{"formula": "PtCdSr3O6", "sg": "R-3c, #167", "xc": "HSE06@PBE", "theoretical smallest direct gap [eV]": 3.657}
{"formula": "TiSiO4", "sg": "Cmmm, #65", "xc": "PBE", "remark": "doubtful", "lowest optical phonon at the zone centre (negative if imaginary) [cm⁻¹]": 22.56, "mean electronic relative permittivity": 5.751, "long-wavelength refractive index (mean over directions)": 2.398}
{"formula": "TaTiC2", "sg": "Pmm2, #25", "xc": "PBEsol", "volume [Å³/atom]": 11.0}
{"formula": "3R-MoS2", "sg": "R3m", "case": "at 1 GPa", "xc": "GFN1-xTB (tight binding)", "remark": "doubtful: it relaxed to a cell whose proportions differ from the given one's by over 8%", "theoretical band gap [eV]": 1.09}
{"formula": "rock-salt YSe", "case": "ε_biax = -1.2% in the (001) plane", "xc": "PBEsol", "density of states within about 0.2 eV of the Fermi level [states/eV per atom]": 0.476, "mean Fermi velocity [10⁵ m/s]": 8.638, "energy relative to the unstrained cell [meV/atom]": 5.061, "mean in-plane stress, positive in tension [GPa]": -3.020}
{"formula": "ScInN2", "sg": "P2/m", "xc": "PBEsol", "electron effective mass [m_e]": 0.31}
{"formula": "GeO2", "sg": "P41212", "case": "at 6 GPa", "lab value": "GeO2 (P42/mnm) at ambient pressure: volume 9.20 Å³/atom (diffraction)", "xc": "PW91", "volume [Å³/atom]": 12.7}
{"formula": "YSc2In2N5", "sg": "Immm", "case": "+1.6% biaxial strain in the (001) plane", "xc": "PBE", "remark": "doubtful", "hole mass (harmonic mean over directions) [m_e]": 0.263}
{"formula": "Al3In2P2As3", "sg": "Cm, #8", "case": "+0.8% uniaxial strain parallel to [001]", "xc": "PBE", "longest distance from Al to its first shell of neighbours [Å]": 2.497, "mean transverse strain [%]": -0.164}
{"formula": "K2WCl6", "sg": "Fm-3m", "xc": "PBEsol", "density of states at the Fermi level [states/eV per atom]": 1.244}
{"formula": "MoCrN2", "sg": "P4/mmm, #123", "case": "constrained to the CrNbN2 lattice", "xc": "PBEsol", "mean distance to the nearest neighbour [Å]": 2.110, "mean distance from the Mo site to its 6 nearest neighbours [Å]": 2.129}
{"formula": "TiSr2N2Br2", "sg": "I4/mmm, #139", "xc": "SevenNet-0 (machine-learned potential)", "remark": "doubtful: it relaxed to a cell whose proportions differ from the given one's by over 8%", "formation energy [eV/atom]": -1.61}
{"formula": "AlGaSc2O6", "sg": "P-6m2, #187", "xc": "r²SCAN", "hole mass (harmonic mean over directions) [m_e]": 1.157}
{"formula": "Ge4SSe3", "sg": "Pm", "xc": "LDA", "lowest optical phonon at the zone centre (negative if imaginary) [cm⁻¹]": 39.72}
{"formula": "GaLaSe3", "sg": "Imma, #74", "xc": "PET-OMAD-S (machine-learned potential)", "lowest optical phonon at the zone centre (negative if imaginary) [cm⁻¹]": -54.06}
{"formula": "TaSiC2", "sg": "P3m1, #156", "case": "+0.75% shear deformation between [11-20] and [1-100]", "xc": "PBEsol", "theoretical band gap [eV]": 0.00}
{"formula": "InS", "sg": "P-6m2, #187", "case": "constrained to the InSe lattice", "lab value": "unstrained InS (Pnnm): band gap 1.9 eV (single crystal, 300 K, optical measurements)", "xc": "LDA", "theoretical band gap [eV]": 0.15}
{"formula": "WSi3O8", "sg": "Cmmm, #65", "xc": "PBEsol", "formation energy [eV/atom]": -2.39}
{"formula": "MoWSSe3", "sg": "P3m1, #156", "xc": "r2SCAN+rVV10", "volume [Å³/atom]": 20.0}
{"formula": "PdCo", "sg": "R-3m, #166", "lab value": "PdCo (Fm-3m): saturation moment per atom 1.16 μB (extrapolated to 0 K and infinite field, magnetic induction)", "xc": "PBEsol", "magnetic moment [μB/atom]": 1.09}
{"formula": "Zr3Te2S", "sg": "R32, #155", "case": "ε_biax = +1.6% in the (0001) plane", "xc": "LDA", "lowest optical phonon at the zone centre (negative if imaginary) [cm⁻¹]": 116.6}
{"formula": "Al8P7As", "sg": "Pmm2, #25", "xc": "r²SCAN", "hole mass (harmonic mean over directions) [m_e]": 0.354}
{"formula": "Bi2Mg2Ca", "sg": "P-3m1, #164", "lab value": "bulk modulus 37 GPa (synchrotron XRD in a diamond anvil cell)", "xc": "MACE-MPA-0+D3(BJ) (machine-learned potential)", "bulk modulus [GPa]": 40}
{"formula": "Sn3GeO8", "sg": "I-42m, #121", "case": "ε_biax = +2.4% in the (001) plane", "xc": "PET-MAD-S 1.6 (machine-learned potential)", "volume [Å³/atom]": 11.2}
{"formula": "ScLaCdO4", "sg": "I4mm, #107", "xc": "SevenNet-l3i5 (machine-learned potential)", "formation energy [eV/atom]": -2.22}
{"formula": "Sn2Ge2SeTe3", "sg": "Cm, #8", "case": "+1.6% uniaxial strain parallel to [001]", "xc": "PET-OMat-S (machine-learned potential)", "energy relative to the unstrained cell [meV/atom]": 0.598, "uniaxial stress, positive in tension [GPa]": 0.396}
{"formula": "BiNbNa2O6", "sg": "R-3, #148", "xc": "MACE-MPA-0 (machine-learned potential)", "elastic constant C44 [GPa]": 34.17}
{"formula": "Si5GeN8", "sg": "Cc, #9", "case": "ε_biax = +2% in the (001) plane", "xc": "GFN1-xTB (tight binding)", "energy relative to the unstrained cell [meV/atom]": 9.367, "mean in-plane stress, positive in tension [GPa]": 6.423}
{"formula": "Zn3MgO4", "sg": "P3m1, #156", "case": "-3.6% (0001) biaxial strain, out-of-plane dimension fixed", "xc": "PET-OMat-S+D3(BJ) (machine-learned potential)", "energy relative to the unstrained cell [meV/atom]": 32.14, "mean in-plane stress, positive in tension [GPa]": -12.65}
{"formula": "Mo2WTaSi8", "sg": "I-4m2, #119", "xc": "AM05", "volume [Å³/atom]": 13.5}
{"formula": "SnSiS4", "sg": "I-4, #82", "xc": "PET-OMAD-S (machine-learned potential)", "shear modulus (Hill average) [GPa]": 12.00, "Young's modulus (Hill average) [GPa]": 29.70, "elastic constant C11 [GPa]": 35.16, "elastic constant C12 [GPa]": 0.50, "elastic constant C13 [GPa]": 19.16, "elastic constant C33 [GPa]": 32.87}
{"formula": "TiSiC2", "sg": "P63mc, #186", "xc": "SevenNet-l3i5 (machine-learned potential)", "elastic constant C44 [GPa]": 41.27, "Poisson's ratio (Hill average)": 0.348, "longitudinal speed of sound in a polycrystal [km/s]": 8.298, "transverse speed of sound in a polycrystal [km/s]": 4.011, "elastic Debye temperature [K]": 588.1}